## Co3Si (No. 194), Al dopant on a Si site (Al(Si)), 1 in 6
PBEsol+SOC results
electronic density of states near the Fermi level (within about 0.4 eV): 1.366 states/eV per atom
net spin magnetic moment per cell: 18.36 Bohr magnetons
highest spin magnetic moment among all atomic sites: 1.075 Bohr magnetons
maximum magnitude of the site-projected orbital moment: 0.047 Bohr magnetons

## W2TiVO8 (Imm2), (100) surface, 10.1 Å film
CHGNet 0.3.0 (machine-learned potential) results
surface formation energy: 0.55 J/m²

## NiAs-type AlP (P63/mmc)
DFT-PBEsol results
electronic density of states near the Fermi level (within about 0.4 eV): 0.192 states/eV per atom

## HfSn4S3Se7 (No. 156), neutral Se-site vacancy (V(Se)) (site 7 of 7), 45-atom cell, from the pure elements
r2SCAN+D3(BJ) results
defect formation enthalpy ΔH_f: 1.58 eV

## Pd3NiSb8 (No. 148)
DFT-PBEsol results
formation enthalpy: -0.33 eV per atom

## Sc5Co4Cu(110) surface (No. 123), 6.5 Å film
hybrid DFT (HSE06) results
work function φ: 3.72 eV

## Sc3Si5 (No. 157), Ge dopant on a Si site (Ge(Si)) (6-fold site), 1 in 15
HSEsol results
electronic density of states near the Fermi level (within about 0.4 eV): 0.297 states/eV per atom

## La2InGe2 (P4/mbm), Zr substituting for La, 6.25% Zr
DFT-PBEsol results
electronic density of states near the Fermi level (within about 0.4 eV): 0.473 states/eV per atom

## CsThS2F (P21/m)
HSE12 results
calculated lowest direct band-gap energy E_dir: 4.253 eV

## SrCuBiSe3(010) surface (No. 11), 8.2 Å film
DFT (r2SCAN) results
surface formation energy: 0.48 J/m²

## WCo8 (I4/mmm), Ir substituting for Co (next to 10 Co and 2 W), 1 in 24
r2SCAN+rVV10 results
substitutional energy: -0.32 eV

## ZnCdHg8S4Se6 (C222)
Stillinger-Weber (force field) results
polycrystalline transverse sound velocity: 1.709 km s⁻¹
Debye temperature from elastic constants: 191.9 K

## OsTe2 (osmium ditelluride), (010)-cut slab, about 13 Å thick
optB88-vdW results
remark: doubtful: the gap is so narrow that the bands may be crossed or inverted
calculated lowest direct band-gap energy E_dir: 0.271 eV

## SrMgGa4(11-20) surface (No. 187), 11.0 Å film
HISS results
remark: doubtful: it includes the strain energy of another functional's geometry
surface formation energy: 0.78 J/m²

## Ti6PtNiSi8 (No. 6), neutral Ti-site vacancy (V(Ti)) (site 6 of 6), 32-atom cell, from the pure elements
DFT (r2SCAN) results
defect formation enthalpy ΔH_f: 1.99 eV

## Zr2In (No. 194)
PET-OMAD-S (machine-learned potential) results
mean atomic volume: 21.6 Å³ per atom

## YNiSn (P-62m), (10-10) surface, 12.5 Å film
DFT (r2SCAN) results
work function φ: 3.25 eV

## W4AlSe8(001) surface (No. 216), 5.1 Å film
DFT (r2SCAN) results
work function φ: 4.44 eV

## Y2NiZn (Fm-3m)
hybrid DFT (HSE06) results
Poisson's ratio from the Hill-averaged bulk and shear moduli: 0.302

## MgAcReO6(11-20) surface (No. 149), 5.2 Å film
DFT (r2SCAN) results
conduction band minimum below the vacuum level: 4.55 eV

## MgYGe (I4/mmm), (001) surface, 15.1 Å film
hybrid DFT (HSE06) results
work function φ: 2.98 eV

## Ca3Pd2Sn3 (C2/m)
DFT-PBEsol results
remark: without LO-TO splitting
maximum zone-center phonon frequency (no LO-TO splitting): 222 cm-1

## Mg3Ag2Al7 (No. 166), neutral Mg-site vacancy (V(Mg)) (20-fold site), 48-atom cell
DFT-PBEsol results
electronic density of states near the Fermi level (within about 0.4 eV): 0.351 states/eV per atom

## ScNi2B2C (scandium nickel borocarbide), (100)-cut slab, about 8 Å thick (on the ordered crystal's own axes), with Pd for the outermost Ni
WC results
work function φ: 4.54 eV

## NaSe2 (I-42d), S substituting for Se (4-fold site), 1 in 32
DFT-PBEsol results
substitutional energy: -0.06 eV

## HfS2 (R-3m), sheet, 1 layer
r2SCAN+rVV10 results
ionization energy: 6.71 eV

## TiIr3 (No. 194)
r2SCAN+SOC results
mean atomic volume: 14.3 Å³ per atom
lab value: TiIr3 (Pm-3m): volume 14.21 Å³/atom (diffraction)

## Li3RhH4 (No. 63), Pt dopant on a Rh site (Pt(Rh)), 1 in 8
DFT (r2SCAN) results
lattice parameter b: 8.866 Å
cell length c: 8.756 Å
mean dopant-site bond length (CN = 4): 1.638 Å
lattice volume change on a per-atom basis: 0.870 %

## α-rhombohedral boron
MS0 results
calculated maximum bandgap in the neighbourhood of the Fermi energy: 1.836 eV
calculated energy of the lowest unoccupied state relative to the highest occupied state: 1.836 eV
lab value: B (phase not stated): band gap 1.45 eV

## MgYCu2(110) surface (No. 225), 11.6 Å film
rev-vdW-DF2 results
work function φ: 3.46 eV

## RbAu2PSe4 (No. 23)
HISS results
calculated lowest direct band-gap energy E_dir: 2.581 eV
hole conductivity effective mass (directional harmonic mean): 0.638 mₑ

## TaNb3Co8 (Imm2)
DFT-PBEsol results
formation enthalpy: -0.21 eV per atom